Formula; Space group; Case; Theory; V/N [Å^3/atom]; measured
ilmenite CoTiO3; -; (10-10) in-plane biaxial strain of -1.5%; rigid-ion Morse (force field); 10; unstrained CoTiO3 (R-3): volume 10.31 Å³/atom (diffraction)
SnGeSi2O8; P1, triclinic; (001) in-plane biaxial strain of +3%; PET-OMat-S (machine-learned potential); 18; -
SrIn2Al2; Imm2, orthorhombic; -; LAK; 26; -
matlockite (PbFCl); P4/nmm; at 4 GPa; DFT-PBEsol; 19; PbFCl (P4/nmm) at ambient pressure: volume 20.32 Å³/atom (diffraction)
InGa3Se4; P3m1; -; r2SCAN+rVV10; 26; -
Ti3NbC4; P-43m, cubic; -; GFN1-xTB (tight binding); 12; -
SrY2CoO5; Immm, orthorhombic; spin-paired calculation; DFT-PBEsol; 13; -
rutile RuO2; -; uniaxial strain ε = +0.5% along [001]; optB88-vdW; 11; unstrained RuO2 (P42/mnm): volume 10.45 Å³/atom (diffraction)